When fluorite-type tin(IV) oxide is calculated with r2SCAN, the theoretical smallest direct gap is 2.217 eV. Measurements on SnO2 (rutile, P42/mnm) find a band gap of 3.5 eV.
When AgAs$_{3}$ [Pm-3m, cubic] is calculated with PBE+D3, the volume is 18.9 Å³/atom.
We ran r2SCAN on Y$_{6}$GaAlN$_{8}$ [C2/m, monoclinic] (remark: doubtful) and found that its mean electron mass is 0.30 m_e.
When In2BAsSb2 [P3m1] is calculated with PBE (remark: doubtful), the elastic constant C11 is 56.45 GPa, the elastic constant C12 is 50.95 GPa, the elastic constant C13 is 31.16 GPa, the elastic constant C33 is 106.5 GPa, the elastic constant C44 is 21.25 GPa and the shear modulus (Hill average) is 13.87 GPa.
When CsMnP [P4/nmm, tetragonal] (ferromagnetic configuration) is calculated with MS2, the density of states within about 0.4 eV of the Fermi level is 0.660 states/eV per atom, the spin polarisation near the Fermi level is -37.90 % and the largest spin moment on one atom is 1.935 μB. In the lab, CsMnP (P4/nmm) shows an ordered moment of 3.55 μB (powder, for Mn, 5 K, neutron diffraction).
We ran r2SCAN+D3(BJ) on KIn$_{2}$CSb [P4mm, tetragonal] (+1.5% biaxial strain parallel to (001)) and found that its theoretical band gap is 0.00 eV.
When Li$_{2}$NbBiO$_{6}$ [R3, rhombohedral] is calculated with SevenNet-l3i5 (machine-learned potential), the volume is 12.4 Å³/atom.
We ran PET-OMat-S (machine-learned potential) on Au$_{3}$In$_{4}$Sn$_{2}$ [P-3m1, trigonal] (ordered P-3m1 structure with 67% unlike-atom pairs) (remark: without LO-TO splitting) and found that its top optical phonon is 119 cm-1.